DFT results

Ba3Sr3Se2Te4 (C2, #5); optPBE-vdW; V/N: 38.9 Å3/atom
BaSnO3 (R-3c, #167); DFT-LDA (remark: doubtful); V/N: 13.6 Å3/atom [experiment: BaSnO3 (Pm-3m): volume 13.87 Å³/atom (diffraction)]
CsAuS (Cmcm); PET-OMAD-S (machine-learned potential); V/N: 32.4 Å3/atom
Na8SF6 (R-3); r2SCAN+D4; V/N: 15.4 Å3/atom
SrZrP2O8 (P-3, #147); r2SCAN meta-GGA; V/N: 14.0 Å3/atom
ordered Cd0.75Mg0.25Se (I-42m, #121); HSE06 hybrid DFT; V/N: 28.3 Å3/atom
MgCdZn2S4 (I-42m, #121), ε_[110] = +0.75%, uniaxial; rMS-RPBEl; V/N: 22.4 Å3/atom
CaMg3La2 (P4/mmm, #123); WC; V/N: 30.0 Å3/atom
Pb2SnSeTe2 (C2, #5); optPBE-vdW; V/N: 33.5 Å3/atom
Cs3RbCa4As2Sb2 (I4mm, #107); DFT-LDA; V/N: 36.8 Å3/atom
Ag2CdSe4 (I41/a, #88); HSEsol (remark: doubtful: the cell's symmetry or starting geometry may have kept it from a lower structure); V/N: 22.2 Å3/atom
GaAl2BP4 (P3m1, #156), (0001) biaxial strain, ε = +1%; optPBE-vdW; V/N: 19.1 Å3/atom
cubic Cs2AgBiBr6, (001) biaxial strain, ε = +1.5%; PET-OMat-S (machine-learned potential); V/N: 38.4 Å3/atom
Mg2BeHgZn2S6 (C2, #5); optPBE-vdW; V/N: 21.1 Å3/atom
L12 Fe3Pt (Pm-3m), -1.2% biaxial strain in the (110) plane; DFT (PBEsol); V/N: 12.2 Å3/atom [experiment: unstrained Fe3Pt (Pm-3m): volume 14.49 Å³/atom (diffraction)]
Be5Zr (P6/mmm, #191); rSCAN; V/N: 10.4 Å3/atom